How well do first-principles methods describe KCrSe2 (R-3m)?

### Lattice constant a
| source | value | notes |
|---|---|---|
| PBEsol | 3.793 Å | calculated |
| PBE | 3.856 Å | calculated |
| expt. | 3.806 Å | 295 K, powder X-ray diffraction |
| expt. | 3.798 Å | - |
| expt. | 3.801 Å | single crystal, 100 K, single-crystal X-ray diffraction |

### Net moment
| source | value | notes |
|---|---|---|
| WC | 0.75 μB/atom | calculated |
| PBEsol | 0.75 μB/atom | calculated |
| SCAN | 0.75 μB/atom | calculated |
| PBEsol+SOC | 0.75 μB/atom | calculated |
| r2SCAN | 0.75 μB/atom | calculated |
| PBE | 0.75 μB/atom | calculated |
| PW91 | 0.75 μB/atom | calculated |
| HSE06 | 0.75 μB/atom | calculated |
| LDA | 0.75 μB/atom | calculated |
| expt. | 0.6825 μB | saturation moment per atom, in a saturating field, 2 K, vibrating-sample magnetometry |

### Lattice constant c
| source | value | notes |
|---|---|---|
| PBEsol | 21.86 Å | calculated |
| PBE | 22.2 Å | calculated |
| expt. | 22.056 Å | single crystal, 100 K, single-crystal X-ray diffraction |